{"compound": "ordered Hf0.25Ti0.75O2", "space_group": "No. 121", "method": "WC", "remark": "doubtful: it includes the strain energy of another functional's geometry", "formation energy [eV per atom]": -3.1}
{"compound": "ordered Sn0.5Ge1.5SiN4", "space_group": "No. 44", "system": "aluminum atom occupying a silicon lattice site, 1 of 4 replaced", "method": "PW91", "remark": "doubtful", "net spin moment of the cell [μB]": 0.333, "largest spin moment on one atom [μB]": 0.029}
{"compound": "indium monoselenide", "space_group": "No. 160", "system": "2D sheet, 1L", "method": "HSE03", "theoretical band gap [eV]": 2.3, "lab value": "InSe (R3m): band gap = 1.48 eV (nanostructure, 5 layers, 300 K, Photoluminescence)"}
{"compound": "D019 Co3Nb", "system": "(0001) slab, 6.2 Å thick film", "method": "GGA-PBE", "mean distance to the nearest neighbour [Å]": 2.495, "distance between the film's outermost nuclei [Å]": 4.065, "shortest distance between two atoms [Å]": 2.452}